Compound & Space group & Case & Method & Remark & Result & experiment \\
\hline
C$_{2}$SiTi & P3m1 & - & PBE & doubtful & average electron effective mass 0.81 m0 & - \\
ordered ZnIn$_{0.5}$Ga$_{1.5}$O$_{4}$ & R-3m & - & LDA & doubtful & directionally averaged hole effective mass (harmonic mean) 1.820 m0 & - \\
CaF$_{2}$ & Fm-3m & - & PBE & - & cell volume per atom 13.9 Å³/atom & volume 13.59 Å³/atom (298 K, diffraction) \\
NbO$_{3}$Sr & Pm-3m & on the lattice of SrTiO3 & PBEsol & without LO-TO splitting & highest-frequency Γ mode without LO–TO splitting 773 1/cm & - \\
As$_{3}$BiGa$_{4}$ & Pmm2 & - & SCAN & - & mean density of states in a window of roughly ±0.2 eV centred on E$_{F}$ 0.012 states/eV per atom & - \\
Cd$_{3}$SSe$_{2}$ & R3 & +3% biaxial strain in the (0001) plane & PBEsol & - & average electron effective mass 0.07 m0 & - \\
ordered Hf$_{0.5}$Zr$_{0.5}$Ta$_{1.5}$Nb$_{0.5}$C$_{3}$ & Cm & - & PBEsol & - & cell volume per atom 11.4 Å³/atom & - \\
AgInSTe & I212121 & -1.5% uniaxial strain along [010] & PBEsol & - & length of lattice vector a 6.059 Å; lattice parameter b 6.099 Å; c 12.12 Å; volumetric mass density 5.671 g cm⁻³; avg. NN distance r$_{NN}$ 2.577 Å; d$_{min}$(Ag–first shell) 2.513 Å & - \\